With r2SCAN, we obtain for orthorhombic Y₂Co₃Ge₅ (Ibam) an average atomic basin volume of yttrium from Bader analysis of 14.8 Å^3, an average atomic basin volume of cobalt from Bader analysis of 14.0 Å^3 and an average atomic basin volume of germanium from Bader analysis of 17.8 Å^3. Calculations on YAB (YAl₃(BO₃)₄) with r2SCAN yield an atomic volume of 9.0 Å³ per atom. When it is measured, the volume is 9.02 Å³/atom (diffraction).